Computed values

| formula | space group | case | theory | result | observed |
|---|---|---|---|---|---|
| antiperovskite CMgNi3 | - | (001) plane strained biaxially by -2% | GGA-PBEsol | V/N 10.4 Å³/atom | - |
| N4NbZr3 | Pm-3m | - | GGA-PBE | formation energy -1.56 eV atom⁻¹ | - |
| HgK2O2 | I4/mmm | - | GGA-PBEsol | V/N 21.1 Å³/atom | volume = 21.47 Å³/atom (diffraction) |
| In2N4ScY | I-4m2 | - | PET-OMat-S (machine-learned potential) | bulk modulus K 160 GPa | - |
| cubic antiperovskite AlLa3N | - | - | GGA-PBEsol | V/N 25.4 Å³/atom | - |
| CuRu3 | P-6m2 | - | GGA-PBEsol | unit-cell edge length a 2.673 Å; c lattice constant 8.431 Å; density ρ 11.67 g cm⁻³; average nearest-neighbor distance ⟨dNN⟩ 2.598 Å | - |
| ordered Ba0.25Sr0.75S | Pm-3m | - | GGA-PBEsol | refractive index difference ne − no 0.000 | - |
| N2SZr2 | P-3m1 | (0001) plane strained biaxially by +3% | HSE06@PBE | calculated smallest direct gap 2.580 eV | - |